| Crystal | Space group | Case | Method | Remark | Theoretical band gap Eg [eV] | expt. |
|---|---|---|---|---|---|---|
| BiInY6O2 | Fm-3m | - | sX-LDA | - | 0.00 | - |
| Ti2TaZn | P4/mmm | - | HSE06 | - | 0.00 | - |
| Ga3AlN4 | I-42m | +2.4% biaxial strain in the (001) plane, other dimensions held | HSE06 | - | 3.22 | Ga3AlN4 (alloy, P63mc): band gap 3.95 eV (film, 106 nm, 300 K, spectroscopic ellipsometry) |
| Cd2Zn3O5 | R3m | - | HSEsol | - | 1.40 | Cd0.4Zn0.6O (alloy, wurtzite, P63mc): optical gap 2.95 eV (direct, electrodeposited polycrystalline film, optical transmission) |
| Al4In4SbAs7 | R3m | - | rMGGAC | doubtful: the run may have ended in a false, metastable or unconverged electronic or spin state | 0.65 | - |
| SnZnSc2O6 | R3 | +2% strain along [0001], no Poisson relaxation | HSE06 | - | 4.74 | - |
| SnAgCsCl6 | P312 | - | HSE06 | - | 3.33 | - |
| Hf2IrCu | Fm-3m | - | sX-LDA | - | 0.00 | - |
| CuAu-ordered copper aluminum diselenide | - | - | r2SCAN | - | 1.20 | CuAlSe2 (I-42d): band gap 2.67 eV (295 K) |
| Y2S2Te | P-3m1 | - | HSE06 | - | 2.42 | - |
| AlTiLaGe2 | I-4m2 | - | HSE06 | - | 0.00 | - |
| ScYO4 | Cm | 9 GPa | r2SCAN | - | 4.22 | - |
| InSb3Se2Te4 | R3m | - | HSE06+D3(BJ) | - | 0.43 | - |
| MgMoN2 | P63/mmc | +2% uniaxial strain along [0001] | HSE06 | - | 1.43 | - |
| IrAgCu2Al4 | P3m1 | - | HSE06 | - | 0.00 | - |
| HgZn2S2Te | P3m1 | - | HSE06 | - | 0.00 | - |